{"formula": "NaYCu2O4", "sg": "P21/m, monoclinic", "xc": "r²SCAN+rVV10", "K0 [GPa]": 98}
{"formula": "Be2(BO3)F", "sg": "R32, rhombohedral", "xc": "GGA-PBE", "K0 [GPa]": 122}
{"formula": "TlAg2AlS4", "sg": "I-4, tetragonal", "xc": "r²SCAN+rVV10", "K0 [GPa]": 64}
{"formula": "TlBiTe2", "sg": "P-3m1, trigonal", "xc": "r²SCAN+rVV10", "K0 [GPa]": 34}
{"formula": "HfCo2Ge2", "sg": "I4/mmm, tetragonal", "xc": "GGA-PBE", "K0 [GPa]": 167}
{"formula": "YNiSi2", "sg": "Cmcm, orthorhombic", "xc": "r²SCAN", "K0 [GPa]": 131}
{"formula": "ScGa2", "sg": "Cmmm, orthorhombic", "xc": "r²SCAN", "K0 [GPa]": 82}
{"formula": "B12Bi", "sg": "R-3m, rhombohedral", "case": "no spin", "xc": "r²SCAN+rVV10", "K0 [GPa]": 69}
{"formula": "trirutile LiFe2F6", "sg": "P42/mnm, tetragonal", "xc": "r²SCAN", "K0 [GPa]": 89}
{"formula": "LiC", "sg": "Immm, orthorhombic", "measured": "bulk modulus = 39 GPa (powder, synchrotron XRD in a diamond anvil cell)", "xc": "r²SCAN", "K0 [GPa]": 44}
{"formula": "TbZn2", "sg": "Imma, orthorhombic", "xc": "GGA-PBE", "K0 [GPa]": 64}
{"formula": "BeB4", "sg": "Pnnm, orthorhombic", "case": "no spin", "xc": "GGA-PBE", "K0 [GPa]": 211}
{"formula": "D022 VNi3", "xc": "GGA-PBE", "K0 [GPa]": 216}
{"formula": "ZrSiSb", "sg": "P4/nmm, tetragonal", "xc": "r²SCAN", "K0 [GPa]": 112}
{"formula": "BiIrSe", "sg": "P213", "xc": "r²SCAN", "K0 [GPa]": 128}
{"formula": "Pb2(SeO4)F2", "sg": "C2/c, monoclinic", "xc": "r²SCAN+rVV10", "K0 [GPa]": 72}
{"formula": "ScNbF6", "sg": "Fm-3m", "xc": "r²SCAN", "K0 [GPa]": 90}
{"formula": "CeRu2P2", "sg": "I4/mmm, tetragonal", "xc": "r²SCAN", "K0 [GPa]": 139}
{"formula": "Pt2BiSb", "sg": "P-6m2, hexagonal", "xc": "r²SCAN", "K0 [GPa]": 127}
{"formula": "RbInO2", "sg": "R-3m, rhombohedral", "xc": "r²SCAN", "K0 [GPa]": 99}
{"formula": "LiAsF6", "sg": "Fm-3m", "xc": "GGA-PBE", "K0 [GPa]": 29}
{"formula": "Hf4CoNi", "sg": "I422, tetragonal", "xc": "r²SCAN", "K0 [GPa]": 130}
{"formula": "rock-salt LuS", "sg": "Fm-3m", "xc": "r²SCAN", "K0 [GPa]": 111}
{"formula": "MnAl2O5", "sg": "C2/c", "xc": "r²SCAN+U", "K0 [GPa]": 229}